- indium gallium nitride In6GaN7 (R3), +2.4% uniaxial strain parallel to [1-100]: HSE theoretical band gap 0.63 eV
- CaVO2H (P4/mmm): HSE magnetic moment 0.00 μB/atom
- CsCl-type burnt lime, pressure: 2 GPa: SCAN+rVV10 electron effective mass 0.60 m_e [experiment: CaO (phase not stated) at ambient pressure: electron mass 0.68 m_e (700 to 800 K, polaron, Hall mobility)]
- Lu-Co-Ga compound LuCo2Ga2 (I4/mmm): MGGAC density of states within about 0.2 eV of the Fermi level 0.483 states/eV per atom
- La6Bi3PS2 (C2/m): HSE12 density of states within about 0.4 eV of the Fermi level 0.294 states/eV per atom
- C4H12Br6O4Ta2 (P-1): r²SCAN+D3(BJ) volume 14.7 Å³/atom [experiment: volume 14.38 Å³/atom (100 K, diffraction)]
- vanadium cadmium oxide V4CdO10 (Amm2), +0.75% uniaxial strain parallel to [001]: r²SCAN density of states within about 0.4 eV of the Fermi level 0.207 states/eV per atom, spin polarisation near the Fermi level 87.88 %, largest spin moment on one atom 0.699 μB, energy relative to the unstrained cell 0.122 meV/atom, uniaxial stress, positive in tension 0.402 GPa
- Au-Zn-Pb compound Au5Zn4Pb (P4/mmm): GGA-PBEsol theoretical band gap 0.00 eV